DFT results

| Crystal | Symmetry | System | Theory | Remark | Result | experiment |
|---|---|---|---|---|---|---|
| tetragonal LaPdBi2 | P4/nmm, No. 129 | - | HSE06 | - | average DOS within approximately ±0.2 eV of the Fermi level 0.481 states/eV per atom | - |
| Ti3CuB4 | Pmmm | - | r2SCAN | - | ΔHf -0.86 eV/atom | - |
| orthorhombic Ti2TaCu3 | Pmmm, No. 47 | - | PBEsol | - | cell volume per atom 14.0 Å^3/atom | - |
| triclinic Ca2TlInBr5Cl | P1, No. 1 | - | r2SCAN | - | static relative permittivity 13.6 | - |
| TaWRu4Ag2 | C2/m | - | PBEsol | - | ΔHf 0.21 eV/atom | - |
| orthorhombic Cu2SnSeTe2 | Cmc2_1, No. 36 | - | PET-OMat-S (machine-learned potential) | - | Hill-averaged shear modulus GH 16.77 GPa; Young's modulus (Voigt–Reuss–Hill average) 45.08 GPa; polycrystalline Poisson's ratio ν (Hill average) 0.344; polycrystalline longitudinal sound velocity 3.483 km/s; transverse elastic wave velocity in the polycrystal 1.698 km/s; θD from the mean sound velocity 187.9 K | - |
| triclinic KAgZnSeS | P-1, No. 2 | - | PBEsol+D3(BJ) | - | cell volume per atom 23.0 Å^3/atom | - |
| rhombohedral RbCO3 | R-3c, No. 167 | - | HSE06 | - | cell volume per atom 20.8 Å^3/atom | RbCO3 (P21/c): volume 15.37 Å³/atom (diffraction) |
| tetragonal BeCd3Se4 | I-42m, No. 121 | - | PET-OMAD-S (machine-learned potential) | - | Hill-averaged shear modulus GH 21.47 GPa; Young's modulus (Voigt–Reuss–Hill average) 57.20 GPa; elastic stiffness c11 75.24 GPa; elastic stiffness c12 47.32 GPa; elastic stiffness c13 47.80 GPa; elastic stiffness c33 73.87 GPa | - |
| tetragonal HfGe2SiO8 | I-4m2, No. 119 | - | r2SCAN | - | CBM effective mass 0.40 mₑ | - |
| monoclinic SnHg2TeSSe | P2_1, No. 4 | - | PBEsol | - | calculated lowest direct band-gap energy E_dir 1.230 eV | - |
| Mg2Cd2S3Se | P3m1 | - | PBEsol | without LO-TO splitting | highest optical phonon frequency at Γ 360 1/cm | - |
| MoSi2-type Au2Al | - | +3% biaxial strain in the (110) plane | PET-OMAD-S (machine-learned potential) | - | lowest optical phonon frequency at Γ (imaginary shown as negative) 59.32 1/cm | - |
| cubic LaAu4Sb | F-43m, No. 216 | - | r2SCAN | without LO-TO splitting | highest optical phonon frequency at Γ 176 1/cm | - |
| orthorhombic Cu2TiTe3 | Imm2, No. 44 | - | PBEsol | - | K0 60 GPa | - |
| monoclinic GaB3Sb2As2 | Cm, No. 8 | - | PET-OMAD-S (machine-learned potential) | - | cell volume per atom 17.7 Å^3/atom | - |
| Cd2SnGeP4 | I-4 | - | PET-MAD-S 1.6 (machine-learned potential) | - | ΔHf -0.17 eV/atom | - |
| orthorhombic Nb4V2CuAu3 | Amm2, No. 38 | - | r2SCAN | - | density 11.51 g cm⁻³; mean nearest-neighbour (NN) spacing 2.740 angstrom; unit-cell edge length a 4.641 angstrom; cell parameter along the b axis 4.643 angstrom; unit cell dimension c 15.11 angstrom; avg. distance from Au to its 14 NNs 2.968 angstrom | - |
| rhombohedral BaPdCuAl | R3m, No. 160 | - | PET-OMat-S (machine-learned potential) | - | Hill-averaged shear modulus GH 11.44 GPa; Young's modulus (Voigt–Reuss–Hill average) 31.92 GPa; elastic stiffness c11 109.8 GPa; elastic stiffness c12 53.57 GPa; elastic stiffness c13 19.27 GPa; elastic stiffness c33 74.10 GPa | - |
| CsTaOBr2Cl2 | C2 | - | PBEsol | - | ε∞ (isotropic average) 3.920; zero-frequency electronic refractive index (directional average) 1.980 | - |
| trigonal Ir2Al3 | P-3m1, No. 164 | - | MVS | - | calculated band-gap energy 0.00 eV | - |
| hexagonal TaNi6Ga | P-6m2, No. 187 | - | HSE06 | - | average DOS within approximately ±0.2 eV of the Fermi level 0.302 states/eV per atom | - |
| rhombohedral Zn5SSe3Te | R3m, No. 160 | - | r2SCAN | doubtful | c-axis lattice thermal conductivity at 300 K 7.982 W/(m·K) | - |
| Sr2Ga2Al2TeS7 | Cm | -2.4% uniaxial strain along [100] | r2SCAN | without LO-TO splitting | highest optical phonon frequency at Γ 467 1/cm | - |